SevenNet-l3i5 (machine-learned potential) predicts that MnIn₂S₂Se₂ in P1 (on the lattice of MnGa2S2Se2) (remark: without LO-TO splitting) has an ω_max(Γ) of 320 cm-1. revPBE0 gives P in Amm2 a theoretical direct band gap of 2.566 eV. Measurements on P (black phosphorus (orthorhombic), Cmce) find a band gap of 0.33 eV (4.4 K, scanning tunneling spectroscopy). GGA-PBEsol predicts that Cd₂InPN₄ in Pmn2₁ (on the lattice of Mg2InPN4) has a lowest zone-center optical phonon frequency (negative if imaginary) of 61.77 cm-1. HSEsol gives RhPtAl₂ in Cmmm a theoretical electronic band gap of 0.0 eV.